B4 Be4 Nb3 V1 in P-6m2, no. 187 | r2SCAN meta-GGA | bulk modulus 231 GPa
C1 Mo2 Nb3 in C2/m, no. 12 | r2SCAN meta-GGA | volume 15.2 Å³ per atom
Hf1 Te5 in P-3m1, no. 164, no spin | r²SCAN+rVV10 | energy of formation -0.43 eV per atom
Ca1 P1 in P6_3/mmc, no. 194 | r2SCAN meta-GGA | energy of formation -1.26 eV per atom
NdPd3H4 in Fm-3m | r²SCAN+rVV10 | density 8.68 g/cm³ | energy above competing phases 55 meV/atom | states at Fermi level 0.34 per eV per atom
As4 Ba3 Ni3 in Cmcm, no. 63 | r2SCAN meta-GGA | density 5.98 g/cm³ | energy above competing phases 21 meV/atom | cohesive energy 4.04 eV/atom | states at Fermi level 0.39 per eV per atom
Hf1 Mn3 Pd1 Rh3 in R-3m, no. 166 | r2SCAN meta-GGA | net moment 1.74 μB per atom
Be1 Fe1 Si1 in I4mm, no. 107 | r2SCAN meta-GGA | volume 9.5 Å³ per atom
Mg5Si2O8F2 in P21/c | r2SCAN meta-GGA | bulk modulus 125 GPa
rock-salt CrN in Fm-3m, (311) surface | r2SCAN meta-GGA | surface energy 2.76 J/m²
Ge1 N2 S1 Si1 in C2, no. 5 | r²SCAN+rVV10 | density 3.65 g/cm³ | energy above competing phases 61 meV/atom | cohesive energy 5.05 eV/atom
Pt3 Ru2 V5 in P4/mmm, no. 123 | r2SCAN meta-GGA | energy of formation -0.43 eV per atom
Ca1 F2 in I4_1/amd, no. 141 | r2SCAN meta-GGA | volume 18.0 Å³ per atom [experimental value: Ca1 F2 (Fm-3m): volume 13.59 Å³/atom (298 K, diffraction)]
Al2 Cu1 O4 in I4_1/amd, no. 141 | r²SCANh | theoretical least direct gap 2.23 eV | density 4.66 g/cm³ | energy above competing phases 44 meV/atom [experimental value: Al2 Cu1 O4 (spinel, Fd-3m): density 4.6 g/cm³ (X-ray density)]
B2 Fe5 Si1(110) slab in I4/mcm, no. 140 | DFT (PBEsol) | surface energy 2.87 J/m²
Cu1 Hf1 Ni1 O4 in Pc, no. 7 | r²SCAN+U | energy of formation -2.20 eV per atom
Mg3 Na2 Pb2(001) slab in C2/m, no. 12 | r2SCAN meta-GGA | work function 2.28 eV
Au6 Ti1 in P6_3/m, no. 176 | r2SCAN meta-GGA | volume 17.2 Å³ per atom
Hg3Cd4Te6I2 in Cm, (010) surface | r²SCAN+rVV10 | ionization potential 5.46 eV
Fe1 Ir1 Y1 in Cmcm, no. 63 | r2SCAN meta-GGA | bulk modulus 146 GPa
Ba1 Na1 P1 in P6_3/mmc, no. 194 | HSEsol | theoretical band gap 1.20 eV
Ca2OCl2 in R-3m | r²SCAN+rVV10 | net moment 0.00 μB per atom
N3 Nb2 Sc1 in C2/m, no. 12, no spin | r2SCAN meta-GGA | volume 11.8 Å³ per atom
O5 Sr1 Te1 Ti1 in P-1, no. 2 | r2SCAN meta-GGA | volume 14.5 Å³ per atom